Simulation summary

HfMn3Li8 in P3m1 by PBEsol (remark: not the ground state) => magnetization M 0.91 μ_B/atom
Fe3Pd3Pt2Ni2 in Pm, keeping the Fe3Co3Pt2Ni2 lattice by PBEsol => electronic DOS in a window of about ±0.2 eV centered on the Fermi energy 0.894 states/eV per atom, spin polarization near EF -50.09 %, maximum local spin moment 2.834 Bohr magnetons
La6Al2NO in Fm-3m, -3% biaxial strain in the (110) plane by M11-L (remark: doubtful) => electronic DOS in a window of about ±0.2 eV centered on the Fermi energy 0.475 states/eV per atom
YTaGa in P4/nmm by AM05 => heat of formation -0.37 eV atom⁻¹
V6CuTeSe in P-6, keeping the Ti6CuTeSe lattice by HSE06 => computed band gap Eg 0.00 eV
Sn2Ge11Si in R3m by SOGGA (remark: doubtful) => electronic DOS in a window of about ±0.4 eV centered on the Fermi energy 0.151 states/eV per atom
CuPd4Se in C2/m by PBEsol => heat of formation -0.10 eV atom⁻¹
RbKMg2BiSb in Amm2 by B1WC => computed band gap Eg 1.41 eV
GaBPAs in R3m, biaxially strained by +2.4% in the (0001) plane by optB88-vdW => strain energy Es 12.76 meV/atom, average in-plane normal stress (+ tensile, − compressive) 4.571 GPa
ZrTaS2Te2 in P3m1, -2.4% [1-100] uniaxial strain by SOGGA => electronic DOS in a window of about ±0.2 eV centered on the Fermi energy 0.578 states/eV per atom
CsPbCO3H in P-6m2 by r2SCAN => volume 17.9 Å³/atom
CdCr2VO6 in R3, +3% [11-20] uniaxial strain by HSEsol => magnetization M 0.70 μ_B/atom
Ti5Sn in Cmmm by r2SCAN => cell parameter a 4.059 Å, b-axis length 13.17 Å, lattice constant c 3.994 Å, ρ_calc 5.569 g/cc, average nearest-neighbor distance 2.847 Å
Ge4Si7C in Pm by PET-OMAD-S (machine-learned potential) => G_Hill 50.36 GPa, Young's modulus E in the Hill approximation 127.2 GPa, ν_VRH 0.263, Vickers hardness predicted by an empirical model 7.604 GPa, longitudinal sound speed in the polycrystalline material 6.541 km/s, transverse acoustic velocity vT in polycrystalline form 3.708 km/s
CsH5P2O8 in P-1 by PBEsol0 => computed minimum direct band gap 8.333 eV
Ba4TiRuO8 in Cmmm, -1% [010] uniaxial strain by PBEsol => magnetization M 0.14 μ_B/atom
Hf2PdC in Cmcm by PBEsol => computed band gap Eg 0.00 eV
Sc2SeTe2 in R-3m by RPA@r²SCAN => heat of formation -1.50 eV atom⁻¹
BaZrPI in R3m by MACE-MPA-0 (machine-learned potential) (remark: without LO-TO splitting) => highest-frequency Γ mode without LO–TO splitting 264 cm-1
WOBrCl3 in P1 by r²SCAN+rVV10 => volume 23.9 Å³/atom
Ce2AgAuGe2 in P3m1 by MACE-MPA-0 (machine-learned potential) => volume 22.8 Å³/atom
Zn2GaAl in C2/m by r²SCAN-L => computed band gap Eg 0.00 eV
SrLi2O2 in I41/amd by MACE-MPA-0 (machine-learned potential) => G_Hill 36.28 GPa, Young's modulus E in the Hill approximation 90.81 GPa, C11 99.64 GPa, C12 17.95 GPa, C13 44.33 GPa, C33 168.3 GPa
8H-zinc sulfide, biaxially strained by +2.4% in the (11-20) plane by HSE06 => volume 20.6 Å³/atom [lab value: unstrained ZnS (8-layer polytype, P63mc): volume 19.71 Å³/atom (diffraction)]
Pb5S2Se2Te in R3m by PET-OMat-S (machine-learned potential) (remark: without LO-TO splitting) => highest-frequency Γ mode without LO–TO splitting 209 cm-1
NiAgB2Cl8 in P-3m1 by r2SCAN => ρ_calc 2.968 g/cc, average nearest-neighbor distance 1.988 Å, cell parameter a 6.410 Å, lattice constant c 7.419 Å, average first-shell bond length around the Cl site 1.866 Å
SrHOBr in P63mc, keeping the SrHOCl lattice by PBEsol+D3 => orientationally averaged effective hole mass (harmonic average) 1.326 m0
Bi12HfO20 in I23, (001) biaxial strain, ε∥ = +3.6%, ε⊥ = 0 by HSE06 => computed band gap Eg 3.51 eV
Hf5Rh in C2/m by MACE-MPA-0 (machine-learned potential) => minimum optical phonon frequency ω_min at the Γ point (imaginary modes negative) 55.50 cm-1
CuSbAs2 in I-42d, biaxially strained by +3% in the (001) plane by SevenNet-0 (machine-learned potential) => volume 25.2 Å³/atom
Cs2YScS4 in P-3m1 by HSE06 => computed band gap Eg 2.91 eV
V2Re2Se5Te3 in P3m1 by r²SCAN+D3(BJ) (remark: doubtful: it includes the strain energy of another functional's geometry) => heat of formation -0.36 eV atom⁻¹